Simulation summary

## CdAl4 (R-3m)
PBEsol results
volume: 17.4 Å³/atom

## AlLuLa2O6 (R3)
r2SCAN results
volume: 13.9 Å³/atom

## AlInAsSb (P3m1)
PET-MAD-S 1.6 (machine-learned potential) results
volume: 28.9 Å³/atom

## Cd2ZnF2Br4 (Immm)
r2SCAN results
volume: 27.6 Å³/atom

## CrAgSSe (R3m), at 6 GPa
MACE-MPA-0 (machine-learned potential) results
volume: 18.7 Å³/atom

## Mo2Ta (I4/mmm)
PBE results
volume: 16.6 Å³/atom

## ordered ZnSe0.75Te0.25 (P3m1)
Stillinger-Weber (force field) results
volume: 24.3 Å³/atom

## Ti (Fm-3m)
RPBE results
volume: 17.8 Å³/atom
experiment: Ti (P63/mmc): volume = 17.64 Å³/atom (diffraction)

## hcp Cr (P63/mmc)
PBEsol results
volume: 11.5 Å³/atom
experiment: Cr (Im-3m): volume = 11.99 Å³/atom (diffraction)

## Li4C2PN3 (Amm2)
PET-OMAD-S (machine-learned potential) results
volume: 14.4 Å³/atom

## CrMo3N4 (P2/m)
SevenNet-0 (machine-learned potential) results
volume: 9.8 Å³/atom

## ordered Hf0.25Ti0.75Si (Pm), +1.2% uniaxial strain along [001]
PBEsol results
volume: 15.2 Å³/atom